Q: What does HSE06 give for a (100) slab of La2IrGe (thickness: approx. 11 Å, indexing: ordered cell, substitution: Y for outermost La)?
A: The DOS within ~0.2 eV of EF is 0.762 states/eV per atom.

Q: What does HSE06 give for YPd4Ga8 [I4/mmm, #139]?
A: The DOS within ~0.4 eV of EF is 0.258 states/eV per atom, the GH is 50.03 GPa, the Hill Young's modulus EH is 130.9 GPa, the elastic stiffness constant C11 is 191.8 GPa, the elastic stiffness constant C12 is 89.73 GPa and the elastic stiffness constant C13 is 69.41 GPa.

Q: What does r2SCAN give for the (100) surface of Ir3RhAl4 [I4/mmm, #139] (thickness t = 4.2 Å)?
A: The surface energy per unit area is 2.32 J/m2.

Q: What does HSE06 give for the (001) surface of IrCo [I41/amd, #141] (thickness t = 5.6 Å)?
A: The computed band gap is 0.00 eV.

Task: estimate the LDA result for a Zn dopant on a Cu site (Zn(Cu)) in Sr2Cu2SSeF2 [P4mm, #99] (on 1 of 8 sublattice sites).
Answer: computed widest DOS gap near the Fermi level EF 0.951 eV and computed energy separation between the highest filled and lowest empty states 0.000 eV

Q: What does HSE06 give for Na substituting for Ti (site 2 of 2) in D024 TiPt3 [P63/mmc] (1 in 8)?
A: The DOS within ~0.4 eV of EF is 0.373 states/eV per atom.

Task: estimate the WC result for YAuAgGa [Imm2, #44].
Answer: DOS within ~0.4 eV of EF 0.359 states/eV per atom

Task: estimate the HSE06 result for a Hf dopant on a Sc site (Hf(Sc)) in wolframite-type scandium tantalate [P2/c, #13] (on 1 of 4 sublattice sites) (remark: doubtful).
Answer: total spin moment ms of the cell 0.500 μB and largest atomic spin magnetic moment 0.172 μB

Q: What does MS-B86bl give for LaNi2Ga [R-3m, #166]?
A: The DOS within ~0.2 eV of EF is 0.720 states/eV per atom and the ⟨vF⟩ is 3.918 10⁵ m/s.

Task: estimate the PBEsol result for the (110) surface of Mg2Y3Au2AgIn [Amm2] (5.8 Å film).
Answer: surface energy per unit area 1.27 J/m2

Task: estimate the PBEsol result for a neutral B-site vacancy (V(B)) (4-fold site) in EuB3O6 [C2/c, #15] (40-atom simulation cell).
Answer: DOS within ~0.4 eV of EF 0.778 states/eV per atom, spin polarisation near the Fermi level 91.96 %, total spin moment ms of the cell 21 μB and largest atomic spin magnetic moment 6.080 μB

Q: What does optB88-vdW give for a (110) slab of MgYAuCu (~7 Å thick, outermost Au replaced by Pd) (remark: doubtful)?
A: The WF is 3.55 eV.

Task: estimate the PBEsol result for MgTaRh2 [I4/mmm] (remark: without LO-TO splitting).
Answer: ω_max(Γ) 330 cm^-1

Q: What does optPBE-vdW give for molybdenum monoarsenide (MoAs) [P3m1, #156]?
A: The DOS within ~0.4 eV of EF is 0.511 states/eV per atom.

Q: What does LDA give for a Ga dopant on a Hg site (Ga(Hg)) (site 1 of 3) in CdHg6SeTe6 [Imm2, #44] (on 1 of 12 sublattice sites)?
A: The computed energy separation between the highest filled and lowest empty states is 0.000 eV.

Q: What does DD-RSH-CAM give for MgHgZn2Te2Se2 [P1]?
A: The computed band gap is 1.97 eV.

Task: estimate the LDA result for the (100) surface of GaMoO4F [P4/nmm, #129] (thickness t = 13.6 Å).
Answer: conduction band minimum below the vacuum level 5.36 eV

Task: estimate the PBEsol result for a neutral Fe-on-Ir antisite (Fe(Ir)) (next to 2 Fe, 8 Ir and 2 Mo) in MoFeIr6 [P4/mmm, #123] (32-atom cell, chemical potentials of the pure elements) (remark: not the ground state).
Answer: ΔEf 0.30 eV

Task: estimate the PBEsol result for cesium sodium iron chloride (Cs2NaFeCl6) [I4/mmm, #139].
Answer: computed widest DOS gap near the Fermi level EF 0.662 eV and computed energy separation between the highest filled and lowest empty states 0.662 eV
In the lab, Cs2NaFeCl6 (cubic ordered double perovskite, Fm-3m) shows a band gap of 2.48 eV (single crystal, 90 K, optical absorption).

Q: What does SOGGA11 give for a neutral Ti-on-Cu antisite in TiRhPdCu [Pmmm] (32-atom cell)?
A: The DOS within ~0.4 eV of EF is 0.592 states/eV per atom.

Q: What does PBEsol+D3(BJ) give for a neutral P-site vacancy (V(P)) (site 3 of 6) in ordered Ga0.875Al0.125P [Pm, #6] (32-atom cell, chemical potentials of the pure elements) (remark: doubtful: it includes the strain energy of another functional's geometry)?
A: The ΔEf is 3.56 eV.

Task: estimate the r2SCAN result for the (100) surface of Mg6AgAl [I4/mmm] (6.7 Å film).
Answer: WF 3.59 eV

Task: estimate the SOGGA result for the (110) surface of HfRhCuZn [F-43m, #216] (thickness t = 4.4 Å).
Answer: DOS within ~0.2 eV of EF 0.858 states/eV per atom

Task: estimate the PBEsol result for NaRhS2 [P-3m1, #164].
Answer: elastic stiffness constant C44 28.19 GPa, Poisson's ratio νH in the Hill approximation 0.283, polycrystalline longitudinal sound velocity 5.232 km s⁻¹, transverse sound velocity vt of the polycrystalline aggregate 2.877 km s⁻¹ and elastic Debye temperature θD 367.4 K